Measurements on MgCuAl2 (Cmcm) find a formation enthalpy of -63.3 kJ/mol, or -0.164 eV per atom. S-phase MgCuAl2 was studied in PBE+D3(BJ) (remark: doubtful: it includes the strain energy of another functional's geometry), where its energy of formation equals -0.1 eV per atom. P incorporated on the Se sublattice in antimony selenide iodide (SbSeI) (No. 62) (1 in 8) was studied in LDA (remark: doubtful: it includes the strain energy of another functional's geometry), where its substitution energy equals 1.7 eV. A 2D sheet of Sb2SeTe2 (No. 160) (1 layer) was studied in PBE+D3(BJ) (remark: doubtful), where its ionization potential equals 5.4 eV. A 2D sheet of CdI2-type hafnium(IV) sulfide (2 layers) was studied in r²SCAN+D3(BJ), where its calculated smallest direct gap equals 2.391 eV. Within PBE, Al substituting for Ga in Be4ReGa (F-43m) (1 in 4) is found to have a density of states within about 0.4 eV of the Fermi level of 0.481 states/eV per atom. A (0001)-oriented surface of ordered Si0.5Sn0.5 (No. 166) (13.7 Å film, hydrogen-capped) was studied in LDA, where its ionization potential equals 4.7 eV. In experiments on undoped Al2SiO5 (Pnma), the band gap is 9.1 eV (single crystal, XPS valence edge plus core-level electron energy loss onset). P substituting for O (next to 1 Si) in sillimanite (Al2SiO5) (Pnma) (1 in 20) was studied in mBJ (remark: doubtful), where its calculated widest gap near the Fermi level equals 2.999 eV. A (11-20)-oriented surface of Ru4Co3 (No. 166) (6.5 Å film) was studied in PBEsol, where its density of states within about 0.2 eV of the Fermi level equals 1.363 states/eV per atom, its spin polarisation near the Fermi level equals -12.91 % and its largest spin moment on one atom equals 1.504 μB.